{"formula": "Cu6GaBi", "sg": "P-6m2", "case": "-0.5% biaxial strain in the (0001) plane", "xc": "DFT-PBE", "volume [Å³ per atom]": 14.6}
{"formula": "GeSb2S2Te2", "sg": "Cm", "xc": "DFT (r2SCAN)", "lattice constant a [Å]": 13.46, "lattice constant b [Å]": 5.855, "lattice constant c [Å]": 11.99, "density [g/cm³]": 4.905, "mean distance to the nearest neighbour [Å]": 2.554, "β of the conventional cell [°]": 114.4}
{"formula": "ordered WS1.25Se0.75", "sg": "Pm", "xc": "GFN1-xTB (tight binding)", "remark": "doubtful: it relaxed to a cell whose proportions differ from the given one's by over 8%", "volume [Å³ per atom]": 17.7}
{"formula": "Au2Ba", "sg": "P6/mmm", "xc": "PBE+D3(BJ)", "remark": "doubtful", "density of states within about 0.2 eV of the Fermi level [states/eV per atom]": 0.299}
{"formula": "Al3Sn", "sg": "Cmmm", "xc": "DFT-PBEsol", "formation energy [eV per atom]": 0.14}
{"formula": "VTaO4", "sg": "Cmmm", "xc": "hybrid DFT (HSE06)", "magnetic moment [μB per atom]": 0.33}
{"formula": "InCaAs", "sg": "P63/mmc", "xc": "DFT-PBE", "formation energy [eV per atom]": -0.45}
{"formula": "Ba3AsBi", "sg": "P63/mmc", "xc": "PBE+D3", "remark": "doubtful", "density of states within about 0.2 eV of the Fermi level [states/eV per atom]": 0.044}
{"formula": "zinc-blende InSb", "sg": "F-43m", "lab value": "shear modulus = 22.1 GPa (isotropic average of measured elastic constants), Young's modulus = 61.9 GPa (zincblende, isotropic polycrystal average), C11 = 64.7 GPa (cubic), C12 = 36.7 GPa (single crystal, 298 K, adiabatic), C44 = 30.71 GPa (single crystal, 300 K), Poisson's ratio = 0.27 (sphalerite)", "xc": "PET-OMat-S (machine-learned potential)", "shear modulus (Hill average) [GPa]": 16.37, "Young's modulus (Hill average) [GPa]": 42.87, "elastic constant C11 [GPa]": 50.13, "elastic constant C12 [GPa]": 31.20, "elastic constant C44 [GPa]": 23.61, "Poisson's ratio (Hill average)": 0.309}
{"formula": "MoWSSe3", "sg": "P3m1", "case": "-3% uniaxial strain along [0001]", "xc": "GW (G₀W₀@PBE)", "remark": "doubtful", "computed band gap [eV]": 1.10}
{"formula": "ZrPb2GeO6", "sg": "I4mm", "case": "100% unlike-species pairs, Amm2 ordering", "xc": "LAK", "computed band gap [eV]": 3.30}
{"formula": "4H-silicon carbide", "case": "P63mc before relaxation", "lab value": "band gap = 3.26 eV (4H, below 5 K)", "xc": "DFT (LDA)", "computed band gap [eV]": 2.19}
{"formula": "ordered Hf0.5Ti0.5VN2", "sg": "P2/m", "xc": "DFT-PBEsol", "lattice constant a [Å]": 5.128, "lattice constant b [Å]": 3.005, "lattice constant c [Å]": 5.198, "density [g/cm³]": 8.464, "mean distance to the nearest neighbour [Å]": 2.088, "β of the conventional cell [°]": 109.8}
{"formula": "Rb5PCl2", "sg": "P4/mmm", "xc": "DFT-PBEsol", "density [g/cm³]": 1.990, "mean distance to the nearest neighbour [Å]": 3.205, "lattice constant a [Å]": 5.904, "lattice constant c [Å]": 12.67, "mean distance from the Cl site to its 5 nearest neighbours [Å]": 3.142}
{"formula": "RhCo", "sg": "P3m1", "xc": "DFT-PBEsol", "formation energy [eV per atom]": 0.08}
{"formula": "Sn4Pt", "sg": "Ccce", "case": "(001) biaxial strain, ε = -3.6%", "xc": "DFT-PBEsol", "density of states within about 0.2 eV of the Fermi level [states/eV per atom]": 0.296}
{"formula": "Ca4CBr4", "sg": "I4/mmm", "xc": "PET-MAD-S 1.6+D3(BJ) (machine-learned potential)", "volume [Å³ per atom]": 24.3}
{"formula": "ordered Sr0.25Ca0.75O", "sg": "R-3m", "xc": "DFT-PBEsol", "formation energy [eV per atom]": -2.99}
{"formula": "SnMg6Sb", "sg": "Amm2", "xc": "DFT-PBEsol", "volume [Å³ per atom]": 23.0}
{"formula": "Fe2PtNi", "sg": "R-3m", "xc": "EAM (force field)", "lowest optical phonon at the zone centre (negative if imaginary) [cm⁻¹]": 55.69}
{"formula": "NbBiPb2O6", "sg": "Pmm2", "xc": "DFT-PBEsol", "volume [Å³ per atom]": 16.7}
{"formula": "FeBiO3", "sg": "Pm-3m", "xc": "DFT-PBE", "remark": "doubtful", "density of states within about 0.2 eV of the Fermi level [states/eV per atom]": 0.465}
{"formula": "Mn2LiO3", "sg": "C2/c", "case": "(100) biaxial strain, ε = +3%", "xc": "MACE-MPA-0 (machine-learned potential)", "remark": "not the ground state", "volume [Å³ per atom]": 10.7}
{"formula": "NiAs-type BiRh", "sg": "P63/mmc", "lab value": "volume = 20.55 Å³/atom (diffraction)", "xc": "DFT-PBE", "volume [Å³ per atom]": 21.7}
{"formula": "tungsten disulfide (WS2)", "case": "2D sheet", "xc": "DFT (r2SCAN)", "mean in-plane Young's modulus of the sheet [N/m]": 148.1}
{"formula": "ordered Rb0.5Na0.5O4Br", "sg": "R3m", "xc": "PBEsol+D3(BJ)", "remark": "doubtful: it includes the strain energy of another functional's geometry", "formation energy [eV per atom]": -0.31}
{"formula": "antimony telluride (Sb2Te3)", "case": "2D sheet", "xc": "PBE+D3(BJ)", "electron affinity [eV]": 4.13}
{"formula": "AlYN2", "sg": "R-3m", "xc": "r²SCAN+rVV10", "hole mass (harmonic mean over directions) [m_e]": 0.470}
{"formula": "Rh2CuP2I2", "sg": "F-43m", "xc": "DFT (r2SCAN)", "computed band gap [eV]": 0.00}
{"formula": "AgRu2Rh", "sg": "P3m1", "xc": "DFT-PBEsol", "formation energy [eV per atom]": 0.15}
{"formula": "Ce3Sn", "sg": "Pm-3m", "xc": "DFT-PBE", "density of states within about 0.2 eV of the Fermi level [states/eV per atom]": 2.751, "mean Fermi velocity [10⁵ m/s]": 1.583, "spin polarisation near the Fermi level [%]": 32.32, "largest spin moment on one atom [μB]": 0.584}
{"formula": "Al2ScIn3N6", "sg": "P31m", "case": "-0.8% [11-20] uniaxial strain", "xc": "DFT-PBE", "hole mass (harmonic mean over directions) [m_e]": 0.531, "energy relative to the unstrained cell [meV/atom]": 0.493, "uniaxial stress, positive in tension [GPa]": -1.381}